- AuGeSb [F-43m], +3% uniaxial strain along [110]: WC mean density of states in a window of roughly ±0.2 eV centred on E_F 0.289 states/eV per atom, ⟨v_F⟩ 7.834 10⁵ m/s
- ScNi2 [Fd-3m], at 2.5 GPa: r2SCAN meta-GGA lowest zone-center optical phonon frequency (negative if imaginary) 121.4 cm⁻¹
- rhombohedral TlGaF6 [R-3, no. 148], -1.5% biaxial strain in the (0001) plane: G0W0+BSE binding energy E_bind of the lowest momentum-direct exciton 1.046 eV, lowest bright exciton energy 6.060 eV, index of refraction at 589 nm (excitons included) 1.566
- triclinic C4H9NO2Se [P-1, no. 2], +0.5% uniaxial strain along [010]: rVV10 strain energy -0.030 meV/atom, stress along the uniaxial loading direction (positive for tension) 0.212 GPa
- Cr2VNb2N5 [P-1], P-1 order: DFT (PBEsol) (remark: doubtful: the cells may be in different spin or electronic states, so their differences needn't come from the stated change) mean density of states in a window of roughly ±0.4 eV centred on E_F 0.577 states/eV per atom, DOS spin polarization near E_F -0.54 %, relative energy E_rel (reference: C2/m ordering) 3.542 meV/atom
- monoclinic Ga3PAs2 [C2/c, no. 15]: HISS calculated energy gap 0.00 eV
- elpasolite Cs2NaYBr6, -0.8% biaxial strain in the (001) plane: PET-OMat-S (machine-learned potential) mean atomic volume 37.6 Å³ per atom [lab value: unstrained Cs2NaYBr6 (Fm-3m): volume = 36.12 Å³/atom (diffraction)]
- triclinic C2H8ClN5O [P-1, no. 2], at 2 GPa: B3PW91 calculated minimum direct energy gap 6.218 eV